Task: estimate the HSEsol result for Rb2CdF4 in I4/mmm.
Answer: calculated smallest direct gap 6.895 eV

Q: What does hybrid DFT (HSE06) give for ordered HgSi₀.₂₅Ge₀.₇₅Te in P3m1 ((0001) plane strained biaxially by -0.75%)?
A: The density of states within about 0.4 eV of the Fermi level is 0.124 states/eV per atom, the energy relative to the unstrained cell is 0.417 meV/atom and the mean in-plane stress, positive in tension is -0.295 GPa.

Q: What does DFT (r2SCAN) give for L12 Fe₃Ga in Pm-3m?
A: The volume is 12.1 Å³ per atom.
In experiments on it, the volume is 12.67 Å³/atom (diffraction).

Task: estimate the hybrid DFT (HSE06) result for K₃Bi₃Te₂SSe₃ in Cm.
Answer: formation energy -0.77 eV per atom

Task: estimate the r2SCAN+rVV10 result for W₅Cr in P4/mmm.
Answer: density of states within about 0.2 eV of the Fermi level 0.467 states/eV per atom

Q: What does DFT-PBEsol give for Al3As2Sb in P3m1?
A: The lowest optical phonon at the zone centre (negative if imaginary) is 50.37 cm⁻¹.

Q: What does hybrid DFT (HSE06) give for TmAgSe₂ in P-42₁m?
A: The largest spin moment on one atom is 1.972 μB.

Q: What does DFT-PBEsol give for PtS in P4₂/mmc (at a pressure of 3 GPa)?
A: The lowest optical phonon at the zone centre (negative if imaginary) is 108.0 cm⁻¹.

Q: What does DFT-PBEsol give for ordered BaRh₂GaAs₀.₅P₀.₅ in Amm2?
A: The bulk modulus is 72 GPa.

Q: What does rVV10 give for 1T-SiTe2 in P-3m1 (+2.4% biaxial strain in the (0001) plane)?
A: The density of states within about 0.2 eV of the Fermi level is 0.600 states/eV per atom, the mean Fermi velocity is 4.207 10⁵ m/s, the energy relative to the unstrained cell is 9.672 meV/atom and the mean in-plane stress, positive in tension is 1.763 GPa.

Q: What does PET-OMat-S (machine-learned potential) give for RuNi₂Cu in P-6m2 ((11-20) plane strained biaxially by -0.5%)?
A: The volume is 11.9 Å³ per atom.

Task: estimate the hybrid DFT (HSE06) result for W₃Mn in Cmmm (remark: doubtful; without LO-TO splitting).
Answer: highest zone-center phonon 247 cm⁻¹

Task: estimate the DFT-PBEsol result for AuNi₂Sn in P4/mmm.
Answer: elastic Debye temperature 271.8 K

Q: What does PET-OMat-S (machine-learned potential) give for Sc₂Ni₂Sn in Immm?
A: The volume is 17.4 Å³ per atom.
As measured, Sc2Ni2Sn (P4/mbm) has a volume of 17.00 Å³/atom (diffraction).

Q: What does TM give for MgHg2SSe2 in Cmc21 (remark: doubtful: it includes the strain energy of another functional's geometry)?
A: The formation energy is -0.52 eV per atom.

Q: What does DFT (r2SCAN) give for TaWMoRh in P4mm?
A: The volume is 15.8 Å³ per atom.

Q: What does OFR2 give for YScAg₄ in C2/m?
A: The volume is 19.4 Å³ per atom.

Q: What does RPA@r2SCAN give for B₆AsN₅ in P31m?
A: The energy of mixing from BN and BAs in the P63mc structure is 459.2 meV/atom.

Task: estimate the DFT-PBEsol result for ScAgS2 in R-3m (remark: without LO-TO splitting).
Answer: highest zone-center phonon 396 cm⁻¹

Q: What does DFT-PBEsol give for Ca₃HgF₈ in Pm-3m?
A: The volume is 13.6 Å³ per atom.

Task: estimate the HISS result for 1T-TiTe2 in P-3m1.
Answer: density of states within about 0.2 eV of the Fermi level 0.258 states/eV per atom and mean Fermi velocity 4.493 10⁵ m/s

Q: What does DFT (r2SCAN) give for Ni₅PdSn₂ in I4/mmm?
A: The density is 9.997 g/cm³, the mean distance to the nearest neighbour is 2.646 Å, the lattice constant a is 5.348 Å, the lattice constant c is 7.402 Å, the mean distance from Pd to its 12 nearest neighbours is 2.655 Å and the mean distance from Ni to its 12 nearest neighbours is 2.655 Å.

Q: What does DFT (r2SCAN) give for LiFeF₆ in R-3 (+1.8% shear deformation between [0001] and [11-20])?
A: The largest spin moment on one atom is 2.386 μB, the energy relative to the unstrained cell is 0.281 meV/atom and the shear stress is 0.442 GPa.

Task: estimate the r2SCAN+rVV10 result for CuNi₂Al₃ in P4/mmm.
Answer: density of states within about 0.2 eV of the Fermi level 0.309 states/eV per atom

Q: What does PBEsol+DMFT give for Nb₂CSe₂ in R-3m?
A: The largest lasting moment of a d shell in the paramagnet is 0.000 μB, the largest instantaneous moment of a d shell is 1.670 μB and the mass enhancement of the quasiparticles is 1.054.

Q: What does DFT-PBEsol give for Ga₂AlAsSb₂ in I-4m2 (-3% strain along the [110] axis, no transverse cell relaxation) (remark: without LO-TO splitting)?
A: The highest zone-center phonon is 289 cm⁻¹.

Task: estimate the DFT (LDA) result for In₂Al₄P₃As₃ in P3m1 (remark: doubtful: it includes the strain energy of another functional's geometry).
Answer: formation energy -0.40 eV per atom

Task: estimate the SevenNet-l3i5 (machine-learned potential) result for ZnGeN₂ in R-3m.
Answer: bulk modulus 207 GPa

Task: estimate the DFT-PBEsol result for SnMgSSe in P-4m2.
Answer: volume 29.3 Å³ per atom

Task: estimate the DFT-PBEsol result for Cs₂NaRhI₄Br₂ in C2/m.
Answer: bulk modulus 8 GPa

Q: What does RPA@r2SCAN give for RuIr3 in Pm-3m?
A: The energy relative to the I4/mmm structure is -8.82 meV/atom.

Task: estimate the optB88-vdW result for ordered Hf₀.₂Zr₀.₈S₀.₆Se₁.₄ in P3m1.
Answer: formation energy -1.55 eV per atom